DFT results

Task: estimate the PET-OMAD-S (machine-learned potential) result for rocksalt RbCl (at 2 GPa).
Answer: incompressibility 26 GPa
Measurements on RbCl (rock salt, Fm-3m) at ambient pressure find a bulk modulus of 16.21 GPa (single crystal, 295 K, adiabatic, ultrasonic pulse).

Q: What does PBE give for ordered Nb0.75Ta0.25N (space group P-6m2)?
A: The theoretical bandgap is 0.00 eV.

Q: What does PBEsol give for KLaS2 (space group R-3m) (at 4.5 GPa)?
A: The V/N is 25.7 Å^3/atom.
Experiment gives KLaS2 (R-3m) at ambient pressure a volume of 28.79 Å³/atom (300 K, diffraction).

Q: What does PBE+D3(BJ) give for AgAl3 (space group P-3m1)?
A: The density of states N(E) averaged over approximately E_F ± 0.2 eV is 0.333 states/eV per atom and the Fermi-surface average of v_F is 10.70 10⁵ m/s.